Calculated properties

Task: estimate the PBE+D3(BJ) result for orthorhombic ZrI₅ (#63) (remark: without LO-TO splitting).
Answer: highest zone-center phonon frequency 200 cm-1

Task: estimate the DFT-PBEsol result for orthorhombic Hg₂MgSTe₂ (#44).
Answer: longest distance from Hg to its first shell of neighbours 2.808 Å

Task: estimate the SevenNet-l3i5 (machine-learned potential) result for trigonal SnSi₇C₈ (#156).
Answer: formation energy -0.1 eV/atom

Task: estimate the PBE+D3(BJ) result for orthorhombic stannous oxide (SnO) (#36).
Answer: theoretical band gap 1.2 eV
In the lab, SnO (P4/nmm) shows a band gap of 0.7 eV (indirect, approximate).

Q: What does GLLB-SC give for orthorhombic Ga₄PAs₃ (#38) (+3.6% uniaxial strain along [100], other dimensions held)?
A: The theoretical smallest direct gap is 0.586 eV.
In experiments on Ga4PAs3 (alloy, F-43m), the band gap is 1.72 eV (film, photoluminescence).

Q: What does LAK give for fluorite ruthenium oxide (remark: doubtful: it includes the strain energy of another functional's geometry)?
A: The energy relative to the rutile structure is 140.8 meV/atom.

Task: estimate the DFT-PBEsol result for monoclinic Li₂Mn₂CoO₈ (#12) (+1% biaxial strain in the (001) plane) (remark: doubtful).
Answer: net magnetic moment 0.2 μB/atom

Task: estimate the DFT-PBE result for rhombohedral NiPd (#166).
Answer: density 10.27 g/cm³, mean distance to the nearest neighbour 2.629 Å, lattice constant a 2.698 Å, lattice constant c 12.71 Å and mean distance from the Ni site to its 12 nearest neighbours 2.663 Å

Task: estimate the SevenNet-l3i5 (machine-learned potential) result for tetragonal MgBi₂O₆ (#136).
Answer: volume 13 Å³/atom

Task: estimate the rigid-ion Morse (force field) result for monoclinic Ba₂SrTi₃O₉ (#8) (remark: doubtful).
Answer: volume 13 Å³/atom

Q: What does DFT-PBE give for Hg2SSe (P-4m2) (+1% biaxial strain in the (001) plane)?
A: The theoretical band gap is 0.0 eV.

Q: What does r2SCAN+D3(BJ) give for trigonal In₂GaSeS₃ (#156)?
A: The lattice constant a is 3.946 Å, the lattice constant c is 12.80 Å, the density is 4.565 g/cm³, the mean distance to the nearest neighbour is 2.453 Å, the shortest distance from S to its first shell of neighbours is 2.294 Å and the longest distance from S to its first shell of neighbours is 2.721 Å.

Task: estimate the DFT (LDA) result for orthorhombic CoNiGeSi (#31) (on the lattice of PdNiGeSi).
Answer: density of states within about 0.2 eV of the Fermi level 0.428 states/eV per atom

Task: estimate the MACE-MPA-0 (machine-learned potential) result for tetragonal MgZnGe₂Sb₄ (#82).
Answer: lowest optical phonon at the zone centre (negative if imaginary) 36.03 cm⁻¹

Q: What does PW91 give for MoNbN2 (P-6m2) (remark: doubtful: it includes the strain energy of another functional's geometry)?
A: The formation energy is -0.6 eV/atom.

Task: estimate the DFT-PBEsol result for cubic Ga₄Sb₃As (#215) (+2% uniaxial strain along [001]).
Answer: volume 27 Å³/atom

Task: estimate the DFT-PBEsol result for orthorhombic Fe₃CoPdNi (#38) (+1.5% uniaxial strain along [001], other dimensions held).
Answer: net magnetic moment 1.7 μB/atom

Q: What does LDA+SOC give for a 2D sheet of SnReS₂Se₂ (remark: doubtful)?
A: The work function is 5.4 eV.

Q: What does DFT-PBEsol give for orthorhombic LaCu₄Ni (#65) (-2% biaxial strain in the (001) plane)?
A: The volume is 15 Å³/atom.

Task: estimate the vdW-DF result for monoclinic Sn₂GeSiN₄ (#8).
Answer: hole mass (harmonic mean over directions) 0.617 m_e

Q: What does DFT (LDA) give for orthorhombic Mo₄IrPt₂Ag (#25)?
A: The formation energy is -0.1 eV/atom.

Task: estimate the PW91 result for Cu3TeS3Cl (R3m) (+1% biaxial strain in the (11-20) plane, other dimensions held).
Answer: theoretical band gap 0.6 eV

Task: estimate the MACE-MPA-0+D3(BJ) (machine-learned potential) result for trigonal La₅YO₉ (#156).
Answer: volume 16 Å³/atom

Task: estimate the MACE-MPA-0 (machine-learned potential) result for monoclinic In₂GaAlO₆ (#8) (+1.2% uniaxial strain along [100]).
Answer: energy relative to the unstrained cell 0.500 meV/atom and uniaxial stress, positive in tension 1.106 GPa

Q: What does PET-OMat-S (machine-learned potential) give for orthorhombic CuGaSeTe (#24)?
A: The formation energy is -0.4 eV/atom.

Task: estimate the DFT-PBE result for delta-molybdenum mononitride (#186) (+2% biaxial strain in the (0001) plane).
Answer: theoretical band gap 0.0 eV
Experimentally, unstrained MoN (hexagonal, ordered, P63mc) has a band gap of 0 eV (a metal, no gap).

Task: estimate the LAK result for cubic Al₃GaN₄ (#221).
Answer: volume 9 Å³/atom

Q: What does DFT (LDA) give for tetragonal BaCuIrAs₂ (#119)?
A: The density of states within about 0.4 eV of the Fermi level is 0.639 states/eV per atom.

Task: estimate the DFT-PBEsol result for a 2D sheet of HfZrSn₂Se₈ (+1.5% biaxial strain in its plane).
Answer: work function 5.9 eV

Task: estimate the DFT-PBE result for trigonal HfRu₂N₃ (#164).
Answer: volume 10 Å³/atom

Q: What does EAM (force field) give for FeAl (Pm-3m) (-1% uniaxial strain along [001])?
A: The volume is 13 Å³/atom.
In experiments on unstrained FeAl (Pm-3m), the volume is 12.32 Å³/atom (diffraction).

Q: What does PET-OMAD-S (machine-learned potential) give for trigonal PdAu₃Sn (#156) (-2.25% biaxial strain in the (0001) plane, other dimensions held)?
A: The energy relative to the unstrained cell is 18.36 meV/atom and the mean in-plane stress, positive in tension is -7.291 GPa.